crystal & space group & case & theory & remark & result & experimental value \\
\hline
TaNb3Ru4 & Imm2 & - & GGA-PBEsol & - & DOS within ~0.4 eV of E$_{F}$ 0.931 states/eV per atom; G$_{Hill}$ 52.72 GPa; Young's modulus E in the Hill approximation 148.1 GPa; ω$_{max}$(Γ) of the simulation cell 240.2 1/cm; enthalpy of mixing ΔH$_{mix}$ from the Cmmm end members TaRu and NbRu 0.071 meV/atom; Poisson's ratio (Voigt–Reuss–Hill average) 0.405 & - \\
Sn$_{4}$Si$_{5}$Ge & Imm2 & - & GFN1-xTB (tight binding) & - & mean atomic volume 26.1 Å3/atom & - \\
GaSc$_{3}$N$_{3}$As & P3m1 & - & r²SCAN & - & formation energy per atom -1.18 eV per atom & - \\
beta-LiAl & - & +2.25% biaxial strain in the (110) plane & rev-vdW-DF2 & - & DOS within ~0.2 eV of E$_{F}$ 0.187 states/eV per atom; avg. Fermi velocity v$_{F}$ 5.637 10⁵ m/s; E(ε) − E(0) 5.686 meV/atom; mean in-plane stress (negative in compression) 2.463 GPa & - \\
InBi & P4/nmm & - & r²SCAN & - & a 4.873 angstrom; c-axis length 5.310 angstrom; ρ$_{calc}$ 8.529 g/cm^3; average nearest-neighbor distance 3.088 angstrom; shortest interatomic distance involving Bi 3.088 angstrom & a = 4.959, c = 4.84 Å (15 K, quoted from Kubiak and Janczak) \\
Ga$_{3}$AlSbAs$_{3}$ & Pmm2 & - & GFN1-xTB (tight binding) & - & θ$_{D}$ from elastic constants 243.1 K & - \\
VSi$_{2}$ & Fddd & - & AM05 & - & DOS within ~0.2 eV of E$_{F}$ 0.486 states/eV per atom & - \\
RuSeF & P3m1 & - & r2SCAN-L & - & net magnetic moment μ 0.33 μ_B/atom & - \\
Sr$_{2}$AgAs & Fm$\bar{3}$m & - & HSE & - & calculated minimum direct band gap 0.460 eV & - \\
MnRe3Ga4Si4 & I4mm & - & PBEsol+DMFT & - & largest local d moment surviving at long times in the paramagnet 0.078 μB; largest instantaneous d-shell moment m$_{inst}$ 1.761 μB; ratio of the quasiparticle effective mass to the band mass 1.093 & - \\
CaLaRu$_{4}$P$_{4}$ & Cmmm & - & GGA-PBEsol & doubtful: it relaxed to a cell whose proportions differ from the given one's by over 8% & DOS within ~0.4 eV of E$_{F}$ 0.368 states/eV per atom; G$_{Hill}$ 87.52 GPa; Young's modulus E in the Hill approximation 212.5 GPa; ω$_{max}$(Γ) of the simulation cell 401.3 1/cm; enthalpy of mixing ΔH$_{mix}$ from the I4/mmm end members CaRu$_{2}$P$_{2}$ and LaRu$_{2}$P$_{2}$ 4.314 meV/atom; Poisson's ratio (Voigt–Reuss–Hill average) 0.214 & - \\
BaCuAgGeS$_{3}$Se & P1 & - & GGA-PBEsol & - & formation energy per atom -0.78 eV per atom & - \\
ScIn3GaN5 & R3m & - & HISS & - & mean atomic volume 14.2 Å3/atom & - \\
MgCd$_{4}$S$_{3}$Te$_{2}$ & I$\bar{4}$m2 & - & vdW-DF3-opt1 & - & mean atomic volume 28.4 Å3/atom & - \\
Mg2Cd2Se3Te & Cm & - & HSE & - & calculated VBM–CBM gap 0.58 eV & - \\
AlBNAs & R3m & - & PET-OMAD-S (machine-learned potential) & - & mean atomic volume 12.4 Å3/atom & - \\
ScPdSi & P63/mmc & - & PET-MAD-S 1.6 (machine-learned potential) & - & G$_{Hill}$ 65.73 GPa; Young's modulus E in the Hill approximation 166.9 GPa; elastic stiffness constant C$_{11}$ 266.2 GPa; elastic stiffness constant C$_{12}$ 114.3 GPa; elastic stiffness constant C$_{13}$ 72.10 GPa; elastic stiffness constant C$_{33}$ 128.9 GPa & - \\
MgSiAs$_{2}$ & Pna2$_{1}$ & - & r²SCAN & - & effective mass of electrons 0.40 m_e & - \\
CaGe & Cmcm & +3% biaxial strain in the (001) plane & r2SCAN+SOC & - & DOS within ~0.2 eV of E$_{F}$ 0.383 states/eV per atom; E(ε) − E(0) 14.52 meV/atom; mean in-plane stress (negative in compression) 3.008 GPa & - \\
HfZrCo$_{2}$Zn & C2 & - & LAK & - & DOS within ~0.4 eV of E$_{F}$ 0.800 states/eV per atom & - \\
Hf$_{2}$Sn$_{2}$SeS & P4mm & - & DFT-LDA & without LO-TO splitting & top zone-centre optical mode 280 1/cm & - \\
InGa3Te3S & P3m1 & -2% biaxial strain in the (0001) plane & PET-OMAD-S+D3(BJ) (machine-learned potential) & - & mean atomic volume 26.4 Å3/atom & - \\
OsInOCl$_{4}$ & C2/m & - & DFT-LDA & without LO-TO splitting & top zone-centre optical mode 907 1/cm & - \\
NaCuHgSnSSe3 & P1 & - & r²SCAN & - & formation energy per atom -0.54 eV per atom & - \\